Calculated properties

* TaW2 [Fmmm]: r2SCAN calculated energy band gap 0.00 eV
* ordered CdSe0.5Te0.5 [Pmmn]: r2SCAN+rVV10 calculated energy band gap 0.00 eV
* TiO2 [P6222], -4.5% biaxial strain in the (11-20) plane, other dimensions held: GFN1-xTB (tight binding) calculated energy band gap 3.27 eV [experimental value: unstrained TiO2 (anatase, I41/amd): band gap 3.2 eV (bulk value)]
* P, 2D form: GLLB-SC calculated energy band gap 3.26 eV
* ordered Hf0.25Zr0.75O2 [Pmm2], uniaxial strain ∥ [010]: +2%: HSE06@PBE calculated energy band gap 6.10 eV
* SnO [Cmc2_1]: r2SCAN+rVV10 calculated energy band gap 1.45 eV [experimental value: SnO (P4/nmm): band gap 0.7 eV (indirect, approximate)]
* Ni3Cu3Sn2 [R3m], at 1.5 gigapascals: LDA calculated energy band gap 0.00 eV
* Ta2O5 [Cmmm], biaxial ε_∥ = +1.5%, (001) plane: RPBE calculated energy band gap 2.05 eV [experimental value: unstrained Ta2O5 (phase not stated): band gap 3.9 eV]
* Sn2PtS3Se3, sheet: PBE0@PBE calculated energy band gap 2.41 eV
* Al2PCl [R-3m]: AM05 calculated energy band gap 0.00 eV
* Hf4CN3 [R-3m], uniaxial strain ∥ [0001]: +3%: PBE calculated energy band gap 0.00 eV
* α-LiFeO2-type LiInO2, biaxial ε_∥ = +1.2%, (001) plane: AM05 calculated energy band gap 1.86 eV [experimental value: unstrained LiInO2 (tetragonal, I41/amd): band gap 4.0 eV (powder, UV-vis diffuse reflectance)]
* δ′-NbN, biaxial ε_∥ = +0.5%, (0001) plane: r2SCAN calculated energy band gap 0.00 eV [experimental value: unstrained NbN (δ, cubic, Fm-3m): band gap 0 eV (a metal, no gap)]
* ordered CdS0.4Se0.4Te0.2 [Imm2]: HSE06@PBE calculated energy band gap 1.08 eV
* Ge3Si3N8 [Pm], +0.75% biaxial strain in the (001) plane: HSE06@PBE calculated energy band gap 4.69 eV
* ordered BaZr0.5Hf0.5O3 [P4/mmm], cell parameters taken from Pb2ZrHfO6: PBEsol calculated energy band gap 3.23 eV
* Co3Cu3Sn2 [R3m]: PW91 calculated energy band gap 0.00 eV
* VNbSiN [R3m], at 6 gigapascals: PBEsol calculated energy band gap 0.00 eV
* CaSnZr2O6 [P4/mmm]: HSE06@PBE calculated energy band gap 3.98 eV
* cubic perovskite BaMoO3 [Pm-3m], +2% biaxial strain in the (110) plane, other dimensions held: TPSS calculated energy band gap 0.00 eV
* monoclinic HfO2 [P2_1/c], -2.25% (001) biaxial strain, out-of-plane dimension fixed: HSE06@PBE calculated energy band gap 5.94 eV [experimental value: unstrained HfO2 (monoclinic, P21/c): band gap 5.8 eV]
* SnSiC2 [P63mc]: WC calculated energy band gap 1.06 eV
* Ga3Al4P2As5 [Cm], biaxial ε_∥ = -1%, (010) plane: HSE06@PBE calculated energy band gap 1.97 eV
* InAl3O6 [R32], +2% biaxial strain in the (0001) plane: TASK calculated energy band gap 5.26 eV